Experiment gives PtSi (Pnma) a volume of 14.79 Å³/atom (diffraction). We ran PBE on PtSi (#198) and found that its cell volume per atom is 15.2 A^3/atom.